{"compound": "beryllium (Be)", "space_group": "P6_3/mmc, #194", "system": "at p = 6 GPa", "method": "PBE", "cell volume per atom [Å3/atom]": 8, "observed": "Be (P63/mmc) at ambient pressure: volume = 8.11 Å³/atom (diffraction)"}
{"compound": "HfSiS", "space_group": "P4/nmm, #129", "method": "PBEsol", "cell volume per atom [Å3/atom]": 16, "observed": "volume = 16.52 Å³/atom (diffraction)"}
{"compound": "RuMoN", "space_group": "I-4m2, #119", "method": "PET-OMAD-S (machine-learned potential)", "cell volume per atom [Å3/atom]": 12}
{"compound": "NaAlSi", "space_group": "P4/nmm, #129", "system": "biaxial ε∥ = -1%, (001) plane", "method": "PBEsol", "cell volume per atom [Å3/atom]": 20, "observed": "unstrained NaAlSi (P4/nmm): volume = 21.03 Å³/atom (diffraction)"}
{"compound": "α-Ta2C", "space_group": "P-3m1", "method": "PBEsol", "cell volume per atom [Å3/atom]": 14, "observed": "volume = 13.77 Å³/atom (293 K, diffraction)"}
{"compound": "lithium arsenide (Li3As)", "space_group": "Fm-3m, #225", "method": "PBEsol", "cell volume per atom [Å3/atom]": 14, "observed": "Li3As (P63/mmc): volume = 16.27 Å³/atom (diffraction)"}
{"compound": "Ga3P2As", "space_group": "I-4m2", "method": "PBEsol", "cell volume per atom [Å3/atom]": 21}
{"compound": "MAX-phase Ti2AlN", "system": "at p = 15 GPa", "method": "r²SCAN", "cell volume per atom [Å3/atom]": 12}